First-principles data

Task: estimate the PET-MAD-S 1.6 (machine-learned potential) result for PbHg2MgTeS3 (space group P1).
Answer: E_form -0.58 eV/atom

Q: What does r²SCAN give for SrCuGa2Sn (space group Imm2)?
A: The intrinsic resistivity at 300 K is 18.5 micro-ohm cm.

Q: What does GGA-PBEsol give for LaCo2BGe (space group I4mm)?
A: The volume per atom is 14.8 A^3/atom.

Q: What does HSE give for WOBr2I2 (space group C2/m) (remark: doubtful)?
A: The calculated E_g (direct) is 0.416 eV.

In experiments on InN (F-43m), the highest zone-centre phonon is 457 cm⁻¹ (film, Raman scattering).
Task: estimate the SevenNet-l3i5 (machine-learned potential) result for rock-salt InN (space group Fm-3m) (+3% uniaxial strain along [110], other dimensions held) (remark: without LO-TO splitting).
Answer: top zone-centre optical mode 276 1/cm

Q: What does M06-SX give for Cd4S2SeTe (space group I-42m)?
A: The m_e* is 0.12 m0.

Task: estimate the MACE-MPA-0 (machine-learned potential) result for Ti2CuAs4 (space group P-4m2).
Answer: elastic constant C44 59.52 GPa, ν (Hill average) 0.296, longitudinal acoustic velocity (polycrystalline average) 5.093 km/s, transverse elastic wave velocity in the polycrystal 2.739 km/s and θ_D from elastic constants 355.8 K

Task: estimate the PBEsol on HSE06 bands + spin-orbit coupling result for Ga2AlP2As (space group I-4m2).
Answer: orientation-averaged electron mobility at 300 K 315.8 cm² V⁻¹ s⁻¹, μ_e in the basal plane at 300 K 284.1 cm² V⁻¹ s⁻¹, 300 K electron mobility along the crystallographic c-axis 379.1 cm² V⁻¹ s⁻¹, mean mobility of electrons parallel to the strained plane at T = 300 K 284.1 cm² V⁻¹ s⁻¹, μ_e,⊥(300 K) along the strain-plane normal 379.1 cm² V⁻¹ s⁻¹ and directionally averaged hole mobility at 300 K 294.6 cm² V⁻¹ s⁻¹